First-principles data

rev-vdW-DF2 run on WNbSe3Te [P3m1] finished: lattice constant a = 3.435 Å, length of lattice vector c = 13.11 Å
DFT-PBE run on MnP-type PtGe [Pnma] finished: lattice constant a = 5.822 Å, unit-cell edge length b = 3.744 Å, length of lattice vector c = 6.182 Å, mass density = 13.20 g/cc, average distance from each atom to its closest neighbor = 2.510 Å, minimum distance between any two atoms = 2.510 Å; vs experiment: a = 5.719, b = 3.697, c = 6.084 Å (diffraction, on the paper's own axes)
DFT-PBEsol run on Al4TaTi [Amm2], Pb_Al defect (site 2 of 4), 1 in 24 finished: lattice constant a = 4.009 Å, unit-cell edge length b = 3.904 Å, length of lattice vector c = 12.23 Å, ⟨d⟩ from the doped site to its 12 NNs = 2.893 Å, relative change in mean atomic volume = 1.803 %
DFT-PBEsol run on HfZrSi2O8 [I-4m2] finished: lattice constant a = 6.601 Å, length of lattice vector c = 5.974 Å
DFT-PBE run on lanthanum lutetium oxide [P3m1] finished: lattice constant a = 3.764 Å, length of lattice vector c = 5.996 Å
DFT-PBE run on marcasite-type RuTe2 [Pnnm], Ta substituting for Ru, 1 in 8 finished: lattice constant a = 5.472 Å, unit-cell edge length b = 6.541 Å, length of lattice vector c = 4.008 Å, ⟨d⟩ from the doped site to its 6 NNs = 2.731 Å, relative change in mean atomic volume = 2.183 %
DFT-PBEsol run on ScSbSTe2, nanosheet finished: lattice constant a = 4.003 Å, average distance from each atom to its closest neighbor = 2.832 Å, separation of the outermost nuclei along the surface normal = 6.686 Å, average bond length from S to its 6 closest atoms = 2.838 Å
PBE+D3(BJ) run on GaInS2 [P63mc] finished: lattice constant a = 3.721 Å, length of lattice vector c = 15.87 Å